1. CaCuF$_{4}$ (I4/mcm): PBE calculated band gap 2.65 eV
2. Al$_{2}$NP (P$\bar{6}$m2): PBE+rVV10L (remark: doubtful: the gap is so narrow that the bands may be inverted) hole mass (harmonic mean over directions) 1.182 m_e
3. InAl$_{2}$Sb$_{2}$As (P3m1): PBEsol (remark: doubtful: the gap is so narrow that the bands may be inverted) mean electron mass 0.03 electron masses
4. KFeS2 (C2/c): PET-OMat-S (machine-learned potential) volume 24.1 Å³ per atom [experiment: volume = 24.80 Å³/atom (diffraction)]
5. LaOBiS$_{2}$, two-dimensional (2D) nanosheet, +1% biaxial strain in its plane: HSE06@PBE electron affinity 4.28 eV
6. arsenic(III) iodide (R$\bar{3}$), at 1.5 GPa: rev-vdW-DF2 mean electron mass 0.37 electron masses
7. Au$_{2}$TaNbS$_{6}$ (Pmc2$_{1}$): MACE-MPA-0 (machine-learned potential) (remark: doubtful: it relaxed to a cell whose proportions differ from the given one's by over 8%; without LO-TO splitting) top optical phonon 411 cm⁻¹
8. SrCaNb$_{2}$O$_{6}$ (P4/mmm): LDA density of states within about 0.2 eV of the Fermi level 0.235 states/eV per atom